RhCo3 (Pmm2, #25) ([001] axis strained by +3%, remaining dimensions unchanged) was studied in GGA-PBE, where its density of states N(E) averaged over approximately EF ± 0.2 eV equals 1.070 states/eV per atom, its average Fermi velocity equals 2.819 10⁵ m/s, its spin polarisation in the vicinity of the Fermi level equals -38.35 %, its maximum site-projected spin moment equals 1.801 μB and its uniaxial tensile stress (negative in compression) equals 9.398 GPa.

In experiments on unstrained SiO2 (C2221), the volume is 15.08 Å³/atom (diffraction). orthorhombic tridymite (SiO2) (C2221, #20) (+1.5% axial strain in the [100] direction) was studied in PBE+D3(BJ), where its volume equals 14.9 Å3/atom.

Ba2ZrTiO6 (P4/mmm, #123) (biaxially strained by -2.4% in the (001) plane) was studied in GGA-PBEsol, where its strain perpendicular to the (001) plane equals 1.554 %.

Within r²SCAN, ordered NbAs0.75P0.25 (P1, #1) (ordered P1 structure with 38% unlike-atom pairs) is found to have a theoretical density of 7.582 g cm⁻³, a mean distance to the closest neighbouring atom of 2.576 Å, an a-axis lattice constant of 6.323 Å, a unit-cell edge length b of 6.859 Å and a lattice constant c of 7.668 Å.

ordered WSe1.25Te0.75 (P3m1, #156) (-1% axial strain in the [1-100] direction) was studied in SevenNet-0+D3(BJ) (machine-learned potential), where its volume equals 21.7 Å3/atom.

Mo4GaSe8 (F-43m, #216) (biaxially strained by -0.8% in the (001) plane) was studied in LDA (remark: doubtful: the smearing may have much effect on the result), where its net magnetic moment μ equals 0.00 Bohr magnetons per atom.

W2MoO9 (Cmmm) (+2.4% biaxial strain in the (001) plane) was studied in GGA-PBE, where its strain energy equals 22.17 meV/atom and its average in-plane normal stress (+ tensile, − compressive) equals 9.527 GPa.

Within PBE+D3(BJ), SnSSe (P3m1, #156) (biaxially strained by -1.6% in the (0001) plane) is found to have a strain perpendicular to the (0001) plane of 1.266 %.

Within GGA-PBE, ScGaAlN3 (Imm2) (-1% biaxial strain in the (001) plane) is found to have a strain energy of 3.222 meV/atom and an average in-plane normal stress (+ tensile, − compressive) of -5.040 GPa.

AlBN2 (Amm2, #38) was studied in LDA, where its calculated min. direct gap equals 2.955 eV.

Within r²SCAN, MgMnO3 (Pm-3m, #221) (remark: doubtful: so small a gap may close between the k-points) is found to have a calculated VBM–CBM gap of 0.07 eV.

Within r²SCAN, ordered W0.5Mo0.5 (Cmme, #67) (biaxially strained by +1.6% in the (001) plane) is found to have a volume of 16.1 Å3/atom.

PbAl2HfO6 (R32, #155) was studied in r²SCAN+rVV10, where its calculated min. direct gap equals 3.606 eV.

Within PET-OMAD-S (machine-learned potential), PtCuAl3 (P3m1) (+2% biaxial strain in the (0001) plane) (remark: without LO-TO splitting) is found to have a highest optical phonon frequency at Γ of 365 cm⁻¹.

SnSi5Ge6 (Cm, #8) (+1.2% axial strain in the [100] direction) was studied in GGA-PBE, where its calculated VBM–CBM gap equals 0.26 eV.

Measurements on Ba (Im-3m) find a shear modulus of 4.9 GPa (bcc), a Young's modulus of 12.9 GPa (bcc), a C11 of 12.6 GPa (single crystal), a C12 of 8 GPa (single crystal), a C44 of 9.5 GPa (300 K, inelastic neutron scattering) and a Poisson's ratio of 0.28 (A2, 298 K). Within PET-OMAD-S (machine-learned potential), bcc Ba is found to have a GH of 5.43 GPa, an E_VRH of 13.06 GPa, a stiffness matrix element C11 of 13.60 GPa, a stiffness matrix element C12 of 4.19 GPa, a stiffness matrix element C44 of 5.98 GPa and a Poisson's ratio from the Hill-averaged bulk and shear moduli of 0.203.